Simulation summary

## Ga2Ni4Y (space group P4_2/mnm)
r²SCAN results
formation energy per atom: -0.44 eV/atom

## O4VY (space group I4_1/amd)
HSE results
calculated smallest direct gap: 4.49 eV
lab value: band gap = 3.8 eV

## Ba2BiInSe5 (space group Cmc21)
r2SCAN+rVV10 results
average volume per atom: 30.4 Å³/atom
lab value: volume = 30.29 Å³/atom (293 K, diffraction)

## cubic antiperovskite Ca3NSb
r²SCAN results
average volume per atom: 22.8 Å³/atom
lab value: volume = 22.87 Å³/atom (diffraction)

## AsBaNi (space group Cmce)
GGA-PBEsol results
net magnetization: 0.00 Bohr magnetons per atom

## Pd/Rh/Au(111) at +2% strain
VASP (RPBE) results
normalized first moment of the d-projected DOS: -1.68 eV
lowest second-layer exchange energy: -0.10 eV
signed deviation of OH from the scaling relation: -0.31 eV
overpotential for O₂ reduction: 1.29 V

## BrOSc (space group P4/nmm), (001) slab
r2SCAN+rVV10 results
semilocal IP: 7.55 eV
electron affinity (semilocal DFT): 4.91 eV

## KLaSe4Si (space group P2_1)
r2SCAN+rVV10 results
formation energy per atom: -1.50 eV/atom

## Cl6HoLi3 (space group P321), (10-10) slab
r2SCAN+rVV10 results
energy of adsorption of CO using the density functional chosen for this attempt: -0.67 eV

## BiNaO6Te (space group P312), (0001) slab
r2SCAN+rVV10 results
semilocal IP: 6.96 eV
electron affinity (semilocal DFT): 5.09 eV

## PtRuSb4Th2 (space group P-4m2)
r²SCAN results
D_calc: 10.57 g/cm³
decomposition energy (negative if stable): 179 meV atom⁻¹
cohesive energy per atom: 4.99 eV/atom
DOS at the Fermi level: 0.66 per eV per atom

## C3NbTi2 (space group P-3m1)
r²SCAN results
D_calc: 5.91 g/cm³
decomposition energy (negative if stable): 10 meV atom⁻¹
cohesive energy per atom: 7.33 eV/atom
DOS at the Fermi level: 0.26 per eV per atom

## AcIr4Lu3 (space group P4/mmm), (001) slab, alternate slab termination
r²SCAN results
E_surf: 2.00 J m-2

## YPt (space group Pm-3m)
r²SCAN results
calculated band gap Eg: 0.00 eV

## YScPd2 (space group Fm-3m)
r²SCAN results
net magnetization: 0.00 Bohr magnetons per atom

## ruthenarsenite (AsRu)
r²SCAN results
average volume per atom: 15.2 Å³/atom

## BeF6Ni (space group R-3)
r2SCAN+rVV10 results
D_calc: 4.19 g/cm³
decomposition energy (negative if stable): 52 meV atom⁻¹
cohesive energy per atom: 4.04 eV/atom

## crystal of GaSb with zinc doping of 10^18.83 per cm³, thermally annealed at 400 °C following 400 °C growth at anion share 0.6 under hydrogen at 10^−1 bar
HSE (33% exact exchange) defect energies in mass action results
remark: an upper limit
log10 of the compensating charge density in e/cm³: 12

## NV⁻ defect in diamond containing 2.4% carbon-13 and strained by (+0.5, +0.5, 0)%
Our DFT code (PBE, 216 sites) and PyCCE results
average number of nuclear-spin memories per center: 0.847
Ramsey decay time: 0.587 µs
Hahn-echo coherence time T2: 0.423 ms

## Si: the Si(001) surface with 2 Br and 2 Si added, structure df5ebd
r²SCAN results
E − E_start: -0.22 eV

## Ni7Sb2 (space group C2/m)
r²SCAN results
formation energy per atom: -0.07 eV/atom

## AsBiO4 (space group P2_1/c)
r²SCAN results
net magnetization: 0.00 Bohr magnetons per atom

## LaP4Rh6 (space group P-6)
r²SCAN results
net magnetization: 0.00 Bohr magnetons per atom

## AlCaSi (space group P6_3/mmc), spin-restricted
r²SCAN results
D_calc: 2.38 g/cm³
cohesive energy per atom: 3.89 eV/atom
DOS at the Fermi level: 0.352 per eV per atom